First-principles data

| Formula | Symmetry | System | measured | Method | Calculated smallest direct gap [eV] |
|---|---|---|---|---|---|
| monoclinic In3Ga3S2Se4 | Cm | -3% uniaxial strain parallel to [100] | - | HSE06@PBE | 1.212 |
| triclinic Al2TaNbN4O2 | P1 | -1% (001) biaxial strain | - | HSE06@PBE | 4.425 |
| monoclinic Zr3GeO8 | C2/m | - | - | HSE06@PBE | 3.886 |
| orthorhombic SnGeSe2 | Pmc2_1 | -0.5% (001) biaxial strain | - | rev-vdW-DF2 | 0.875 |
| Ba2PbTiO6 | P4mm | - | - | hybrid DFT (HSE06) | 2.546 |
| cubic ZrPtSi | F-43m | in the TiPtSi lattice | - | optB88-vdW | 1.937 |
| tetragonal SnSi2C3 | I-4m2 | +2.4% (001) biaxial strain | - | revPBE | 1.725 |
| wurtzite gallium(III) arsenide | - | - | GaAs (F-43m): band gap = 1.42 eV (300 K, bulk) | GW (G0W0@PBE) | 0.865 |
| cubic perovskite lead metastannate | Pm-3m | at a pressure of 2 GPa | PbSnO3 (Fd-3m) at ambient pressure: band gap = 2.8 eV (powder, UV-vis diffuse reflectance) | DFT (LDA) | 2.605 |
| AlInO3 | R3c | -4.5% uniaxial strain along [11-20], other dimensions held | - | DFT (LDA) | 2.766 |
| tetragonal ZnSn5O6 | P4mm | - | - | HSE06@PBE | 2.046 |
| tetragonal Pb2GaNbO6 | P4/mmm | +1% biaxial strain in (100), no Poisson relaxation | - | HSE06@PBE | 2.816 |
| Hf2ZrS5Se | P3m1 | +0.75% biaxial strain in the (0001) plane | - | HSE06@PBE | 2.215 |
| orthorhombic Zr3TiSe8 | Pmm2 | - | - | DFT-PBE | 0.516 |
| ZrSnS4 | - | two-dimensional structure | - | WC | 0.845 |
| TaMo2ReS8 | Pmm2 | -1.5% biaxial strain in the (010) plane | - | vdW-DF-C09 | 1.473 |
| trigonal InGaAlP3 | P3m1 | -1% (0001) biaxial strain | - | AM05 | 1.207 |
| trigonal Cu2GaAlO4 | P-3m1 | +2% (0001) biaxial strain | - | GW (G0W0@PBE) | 3.194 |
| triclinic SnGeS3Se | P1 | -1.5% (001) biaxial strain | - | HSE06@PBE | 2.848 |
| trigonal W4Se5Te3 | P3m1 | -3.6% biaxial strain in (0001), no Poisson relaxation | - | GLLB-SC | 1.256 |
| Sn2Ge2SSe3 | - | two-dimensional structure, in-plane ε_xx = ε_yy = -0.5% | - | HSEsol | 1.545 |
| tetragonal SiGe | I-4m2 | - | - | GW (G0W0@PBE) | 1.049 |
| trigonal InAl2Sb3 | P3m1 | at a pressure of 3 GPa | - | DFT (LDA) | 0.845 |
| YIn2N3 | Immm | - | - | GW (G0W0@PBE) | 0.922 |